DFT results

At the PET-OMAD-S (machine-learned potential) level, 2H-CuInO2 [P63/mmc] (remark: without LO-TO splitting) shows a highest Γ-point phonon frequency of 706 cm^-1. In the lab, CuInO2 (3-layer polytype, R-3m) shows a highest zone-centre phonon of 678 cm⁻¹ (powder, Raman).